Simulation summary

Calculations on HfTa₅C₆ [P3̄m1] with PET-OMAD-S (machine-learned potential) yield a shear modulus (VRH average) of 164.4 GPa, an E_VRH of 415.8 GPa, an elastic modulus C11 of 502.2 GPa, an elastic modulus C12 of 165.5 GPa, an elastic modulus C13 of 215.3 GPa and an elastic modulus C33 of 447.8 GPa.

When PbSe (Fm-3m) at ambient pressure is measured, the volume is 28.45 Å³/atom (120 K, diffraction). With GFN1-xTB (tight binding), we obtain for rock-salt PbSe [Fm3̄m] (at p = 1.5 GPa) an atomic volume of 26 Å^3/atom.

With GGA-PBEsol, we obtain for rock-salt LaAs [Fm3̄m] (remark: without LO-TO splitting) a maximum zone-center phonon frequency (no LO-TO splitting) of 130 cm-1.

Calculations on TiAl [P4/nmm] (-1.5% uniaxial deformation along [100]) with MEAM (force field) (remark: without LO-TO splitting) yield a maximum zone-center phonon frequency (no LO-TO splitting) of 360 cm-1.

With HSE06, we obtain for a sheet of VOBr (on the lattice of TiOBr) (remark: doubtful: this k-mesh is coarse for a metal) an E_vac − E_CBM of 4.6 eV.

With LDA, we obtain for TiMoCoAl₅ [P4/mmm] (uniaxial strain ∥ [100]: +1.5%, transverse dimensions constant) an average DOS within approximately ±0.2 eV of the Fermi level of 0.743 states/eV per atom, a strain-induced change in total energy of 1.777 meV atom⁻¹ and a longitudinal stress in uniaxial tension (+) or compression (−) of 2.981 GPa.

With GGA-PBE, we obtain for InNbP₂I₂ [P2/m] an average DOS within approximately ±0.2 eV of the Fermi level of 0.533 states/eV per atom.

With GGA-PBEsol, we obtain for Mg4GeSiO8 [F-43m] an elastic modulus C44 of 119.0 GPa, a Poisson's ratio (Voigt–Reuss–Hill average) of 0.243, a polycrystalline longitudinal sound velocity of 8.948 km s⁻¹, an aggregate shear-wave velocity V_S of 5.212 km s⁻¹ and an elastic Debye temperature θ_D of 805.5 K.

As measured, unstrained AgBr (phase not stated) has a smallest direct gap of 4.44 eV (4.2 K, exciton peak plus binding energy, optical absorption). Calculations on AgBr [Fm3̄m] (fixed AgCl cell) with PBE0 yield a theoretical E_g^dir of 4.622 eV.

With LDA, we obtain for ZrCo₆Ge₃Si₃ [P6̄m2] (at p = 6 GPa) an average DOS within approximately ±0.4 eV of the Fermi level of 0.665 states/eV per atom.

With PBEsol+D3(BJ), we obtain for a sheet of InSb₃Se₆ (remark: doubtful: it includes the strain energy of another functional's geometry) an enthalpy of formation of -0.2 eV/atom.

Calculations on HfSnS₄ [Imma] with r²SCAN yield a theoretical bandgap energy of 0.7 eV.